DFT results

## TlSe-type InGaTe2
r2SCAN results
cell parameter a: 8.539 Å
unit-cell parameter c: 6.785 Å
ρ: 5.903 g/cc
average nearest-neighbor distance: 2.837 Å
minimum first-shell distance around In: 3.393 Å
largest In–ligand distance in the first coordination shell: 3.599 Å

## Pt5In in P-62m, under biaxial strain of +1.6% in the (0001) plane
PBEsol results
atomic volume: 15.9 A^3/atom

## Cr2Se3S in Cm
rVV10 results
remark: doubtful
magnetic moment: 0.00 μ_B/atom

## Rb2LuGaBrCl5 in P1
LDA results
electron effective mass m*: 0.68 m_e

## RbCs2P in Fm-3m
MACE-MPA-0 (machine-learned potential) results
E_form: -0.04 eV/atom

## W3Si4 in I4/mmm
r2SCAN results
cell parameter a: 3.182 Å
unit-cell parameter c: 19.00 Å
ρ: 11.46 g/cc
average nearest-neighbor distance: 2.576 Å
minimum first-shell distance around Si: 2.563 Å
largest Si–ligand distance in the first coordination shell: 3.182 Å

## Au3NbTe4 in P-43m
LDA results
remark: doubtful
mean clamped-ion dielectric constant: 10.94
directionally averaged long-wavelength refractive index: 3.308

## BaCo2Sb2 in I4/mmm
HISS results
remark: doubtful: it relaxed to a cell whose proportions differ from the given one's by over 8%
density of states N(E) averaged over approximately E_F ± 0.2 eV: 0.240 states/eV per atom
spin polarization P close to the Fermi level: -55.04 %
largest on-site spin moment: 1.995 μB

## SrAu2Sn in R-3m
SevenNet-0 (machine-learned potential) results
C44: 17.17 GPa
Poisson's ratio from the Hill-averaged bulk and shear moduli: 0.376
longitudinal sound velocity v_l (polycrystalline): 2.778 km/s
isotropic aggregate V_S: 1.240 km/s
Debye temperature Θ_D from the average sound velocity: 140.3 K

## wurtzite CdO
LDA results
atomic volume: 15.7 A^3/atom
observed: CdO (Fm-3m): volume 12.95 Å³/atom (diffraction)

## Ta3Rh in Fm-3m
vdW-DF-cx results
lowest zone-center optical phonon frequency (negative if imaginary): 153.2 cm^-1

## Ga4N2AsSb in Pmm2
LDA results
density of states N(E) averaged over approximately E_F ± 0.2 eV: 0.192 states/eV per atom

## TiTaCoAl5 in P4/mmm
PET-OMat-S (machine-learned potential) results
remark: not the ground state
bulk modulus B: 115 GPa

## In3GaAl3P7 in R3m
PET-MAD-S 1.6 (machine-learned potential) results
remark: without LO-TO splitting
ω_max(Γ): 460 cm^-1

## Pt6SiGe3 in C2/m
PET-OMAD-S (machine-learned potential) results
lowest zone-center optical phonon frequency (negative if imaginary): 51.32 cm^-1

## KNbS3 in R-3
r2SCAN results
atomic volume: 25.7 A^3/atom

## HfTiSe4 in Pmn21, lattice fixed to that of HfTiS4
optB88-vdW results
density of states N(E) averaged over approximately E_F ± 0.4 eV: 0.308 states/eV per atom

## W2IrNi in P4/mmm
r2SCAN results
atomic volume: 14.0 A^3/atom

## NbSn2 in I4/mcm
HSE06 results
atomic volume: 22.2 A^3/atom
observed: NbSn2 (Fddd): volume 22.12 Å³/atom (diffraction)

## Sc3In2N5 in R-3m
PBEsol results
atomic volume: 11.7 A^3/atom

## Mg3ZnO4 in Imm2
RS-DDH results
calculated direct gap E_g,dir: 5.642 eV

## CrRh3 in Pm-3m
LDA results
magnetic moment: 0.28 μ_B/atom

## YLu2F3Br6 in C2/m, +1% axial strain along [001] at fixed cross-section
CAM-B3LYP+SOC results
calculated direct gap E_g,dir: 8.082 eV

## B2 CoAl
PET-OMat-S (machine-learned potential) results
atomic volume: 11.6 A^3/atom